Computed values

[WC] Ca2PtAu (space group P4/mmm): V/N = 21.8 A^3/atom
[PBEsol+DMFT] rhombohedral vanadium telluride VTe2 (space group R3m): largest lasting magnetic moment of any d shell in the paramagnetic regime = 0.794 μ_B, max. d-shell μ_inst = 2.017 μ_B, quasiparticle mass renormalization = 1.812
[optB88-vdW] rhombohedral calcium bismuth chloride Ca2BiCl (space group R-3m): formation energy = -1.54 eV/atom
[r2SCAN-L] trigonal Ge5PbSi2 (space group P3m1): density of states N(E) averaged over approximately EF ± 0.2 eV = 0.120 states/eV per atom
[r2SCAN+D3(BJ)] trigonal Hf2SeTe5Zr (space group P3m1), at 2 GPa (remark: without LO-TO splitting): ω_max(Γ) = 236 cm-1
[HSE] tetragonal Ca2HgNP (space group P4/mmm): calculated Eg = 0.00 eV
[r²SCAN] monoclinic ordered Ba2.5Sr0.5OS2 (space group C2/m): formation energy = -2.49 eV/atom
[r²SCAN] TaW4Mo (space group P-3m1): a-axis lattice constant = 4.512 Å, cell length c = 5.492 Å, volumetric mass density = 17.36 g cm⁻³, mean nearest-neighbour distance = 2.740 Å
[HSE] rock-salt ZnS (space group Fm-3m): calculated minimum direct band gap = 3.501 eV [experiment: ZnS (sphalerite, F-43m): band gap = 3.6 eV (at Γ)]
[DFT-LDA] tetragonal TaRh2Cu intermetallic (space group P4/mmm): formation energy = -0.46 eV/atom
[HSE] hexagonal gold cobalt oxide AuCoO2 (space group P63/mmc): calculated minimum direct band gap = 2.335 eV
[PET-OMAD-S+D3(BJ) (machine-learned potential)] Na2AgBi (space group Cmcm): bulk modulus K = 30 GPa
[HSE] hexagonal yttrium platinum palladium phosphide Y2PtPdP2 (space group P-6m2): density of states N(E) averaged over approximately EF ± 0.2 eV = 0.308 states/eV per atom
[OFR2] hexagonal Si2V: V/N = 12.5 A^3/atom [experiment: volume = 12.82 Å³/atom (diffraction)]
[HSE] Zr2TaNb5S12 (space group P1): a-axis lattice constant = 7.816 Å, b = 7.817 Å, cell length c = 7.821 Å, volumetric mass density = 4.745 g cm⁻³, mean nearest-neighbour distance = 2.433 Å, mean separation ⟨d⟩ between zirconium and its 6 closest neighbors = 2.520 Å
[DFT-LDA] InAl3P3Bi (space group P3m1): V/N = 23.6 A^3/atom